| crystal | symmetry | case | theory | remark | result | experiment |
|---|---|---|---|---|---|---|
| AlFe2 | I4/mmm | - | hybrid DFT (HSE06) | doubtful: it relaxed to a cell whose proportions differ from the given one's by over 8% | calculated band gap 0.00 eV | - |
| AlAg2BTe3Se | P1 | - | DFT (r2SCAN) | - | formation energy -0.20 eV/atom | - |
| AlSb | P4_2/mnm | -0.5% uniaxial deformation along [110] | hybrid DFT (HSE06) | - | volume 30.8 Å³/atom | unstrained AlSb (F-43m): volume = 28.86 Å³/atom (diffraction) |
| LaGa3O6 | Pc | - | DFT-PBEsol | - | longitudinal speed of sound in a polycrystal 6.073 km/s; transverse speed of sound in a polycrystal 3.021 km/s; elastic Debye temperature 455.7 K | - |
| Rb2YSbTe4 | P2/m | - | DFT-PBEsol | - | formation energy -0.95 eV/atom | - |
| hexagonal Sb2Te | P-3m1 | +1.5% biaxial strain parallel to (10-10) | r²SCAN+D4 | - | density of states within about 0.2 eV of the Fermi level 0.067 states/eV per atom | - |
| Pd2AgZn | Fm-3m | at 8 GPa | DFT-PBEsol | - | density of states within about 0.2 eV of the Fermi level 0.179 states/eV per atom; mean Fermi velocity 9.884 10⁵ m/s | - |
| Sn2SrN2 | R-3m | - | rev-vdW-DF2 | without LO-TO splitting | highest zone-center phonon frequency 499 cm-1 | - |
| GaAl3PSb3 | R3m | - | PET-MAD-S 1.6 (machine-learned potential) | - | formation energy -0.27 eV/atom | - |
| SnPd2Rh | P4/mmm | - | hybrid DFT (HSE06) | - | formation energy -0.52 eV/atom | - |
| Au2TiMg | P6_3/mmc | - | DFT-PBEsol | - | volume 17.7 Å³/atom | - |
| FeYSi | P4/nmm | - | DFT (LDA) | doubtful: it includes the strain energy of another functional's geometry | formation energy -0.68 eV/atom | - |
| CdNa2Cs2P2 | R-3m | - | DFT (r2SCAN) | - | mean lattice thermal conductivity at 300 K 0.472 W/(m K); lattice thermal conductivity across the c axis at 300 K 0.487 W/(m K); lattice thermal conductivity along the c axis at 300 K 0.441 W/(m K); mean lattice thermal conductivity at 300 K with a single isotope of each element 0.472 W/(m K) | - |
| Nb2TaTiN4 | P4mm | - | DFT (r2SCAN) | - | formation energy -1.31 eV/atom | - |
| TiSe2 | R-3m | - | r²SCAN+rVV10 | - | density of states within about 0.2 eV of the Fermi level 0.228 states/eV per atom; mean Fermi velocity 3.542 10⁵ m/s | - |
| Cu3Ni2Zn | P6/mmm | - | PET-OMat-S (machine-learned potential) | - | elastic constant C44 52.09 GPa; Poisson's ratio (Hill average) 0.302; longitudinal speed of sound in a polycrystal 5.231 km/s; transverse speed of sound in a polycrystal 2.785 km/s; elastic Debye temperature 394.5 K | - |